Calculated properties

AlN (space group Fm-3m)
functional: HSE06
calculated band gap: 6.24 eV
expt.: AlN (2H, P63mc): band gap 6.2 eV (300 K)

LaFeNi8Ge4 (space group Fmm2)
functional: PBE
max. atomic spin moment m_s: 1.930 μB

GeS (space group P63mc), at 2 GPa
functional: MACE-MPA-0 (machine-learned potential)
V/N: 24.4 Å^3/atom
expt.: GeS (Pnma) at ambient pressure: volume 20.48 Å³/atom (diffraction)

Ni6Si2Ge (space group P-6), under 15 GPa pressure
functional: LDA
density of electronic states g(E) within roughly 0.2 eV on either side of the Fermi level: 0.375 states/eV per atom

Ga2SeS, nanosheet
functional: HSE06
calculated band gap: 3.20 eV

RhCo4Ag (space group P-6)
functional: RPBE
net spin moment: 1.34 Bohr magnetons per atom

Mo2TiS6 (space group C2/m)
functional: rev-vdW-DF2
V/N: 18.1 Å^3/atom

Ta2O5 (space group Pmmn), uniaxially strained by +1.5% along [001]
functional: PET-OMat-S (machine-learned potential)
V/N: 14.3 Å^3/atom
expt.: unstrained Ta2O5 (Pmmm): volume 12.73 Å³/atom (diffraction)

Sn2Ge2SeS2Te (space group Pm), Pm configuration, 22% heteroatomic pairs
functional: PBEsol
lattice constant a: 4.489 Å
b: 3.954 Å
unit-cell edge length c: 10.84 Å
density: 5.637 g/cm³
mean nearest-neighbour distance: 2.613 Å

CsBiF6 (space group R-3), biaxially strained by +1% in the (0001) plane
functional: GW (G0W0@PBE)
calculated band gap: 6.49 eV

MgTiO3 (space group P4mm)
functional: SevenNet-0 (machine-learned potential)
remark: doubtful: the cell is unstable against strain in DFT
single-crystal elastic constant C11: 157.2 GPa
single-crystal elastic constant C12: 26.55 GPa
single-crystal elastic constant C13: 28.27 GPa
single-crystal elastic constant C33: 59.43 GPa
single-crystal elastic constant C44: -545.5 GPa

Sn2Si3C4Ge (space group R3m), +1% biaxial strain in the (0001) plane
functional: PBEsol
out-of-plane strain normal to (0001): -0.361 %

Co3GeSnS2 (space group R-3m), (0001) biaxial strain, ε_∥ = -1.5%, ε_⊥ = 0
functional: PBEsol
density of electronic states g(E) within roughly 0.2 eV on either side of the Fermi level: 0.624 states/eV per atom
max. atomic spin moment m_s: 0.000 μB
strain energy: 5.958 meV per atom
average in-plane stress (tensile positive): -4.579 GPa

NiSn3P4 (space group I-42m)
functional: LDA
calculated band gap: 0.00 eV

CdSn2ZnO4 (space group P4mm), in the unit cell of MgSn2ZnO4
functional: rVV10
calculated lowest direct bandgap: 1.201 eV

10H-SiC (space group P3m1)
functional: PBEsol0
calculated band gap: 3.61 eV
expt.: SiC (4H, P63mc): band gap 3.23 eV (300 K)

zincblende AgI, biaxially strained by -1.5% in the (001) plane
functional: PBE
strain energy: 0.904 meV per atom
average in-plane stress (tensile positive): -0.266 GPa

TiSiO4 (space group F-43m)
functional: rigid-ion Morse (force field)
Hill-averaged shear modulus G_H: 34.33 GPa
Young's modulus (Voigt–Reuss–Hill average): 93.19 GPa
single-crystal elastic constant C11: 132.8 GPa
single-crystal elastic constant C12: 96.77 GPa
single-crystal elastic constant C44: 52.78 GPa
Poisson's ratio from the Hill-averaged bulk and shear moduli: 0.357

AuB3Sb3 (space group Pm)
functional: PBE
ΔE_f: 0.58 eV/atom

NaNbO3 (space group Amm2)
functional: GW (G0W0@PBE)
calculated lowest direct bandgap: 4.327 eV
expt.: NaNbO3 (Pbcm): smallest direct gap 4.45 eV (295 K, spectroscopic ellipsometry)

Mg4SSe2Te (space group Pm)
functional: PBE
hole effective mass (harmonic mean over directions): 0.524 m_0

MoSTe (space group R3m), (0001) biaxial strain, ε_∥ = -2.4%, ε_⊥ = 0
functional: optB88-vdW
strain energy: 17.24 meV per atom
average in-plane stress (tensile positive): -5.528 GPa

Sn3GeS8, nanosheet
functional: PBEsol+D3(BJ)
electron affinity: 5.40 eV

CaMgCd2Cl8 (space group P2/m), +2.25% shear deformation between [010] and [100]
functional: HSE06@PBE
calculated band gap: 5.13 eV